Calculated properties

B2NP [Cm], +1.5% biaxial strain in the (001) plane, other dimensions held; HSE06@PBE; calculated lowest direct bandgap 1.975 eV
baddeleyite (ZrO₂), +2.25% biaxial strain in the (001) plane, other dimensions held; PBE; calculated lowest direct bandgap 3.679 eV; vs measured: unstrained ZrO2 (monoclinic, P21/c): smallest direct gap = 5.3 eV (electron energy loss spectroscopy)
Cd₄Zn₂S₃Se₃ [P3m1], +1.5% biaxial strain in the (0001) plane; RPBE; calculated lowest direct bandgap 0.805 eV
Se [P3₁21]; HSE06; calculated lowest direct bandgap 1.133 eV; vs measured: smallest direct gap = 1.95 eV (at an unstated temperature)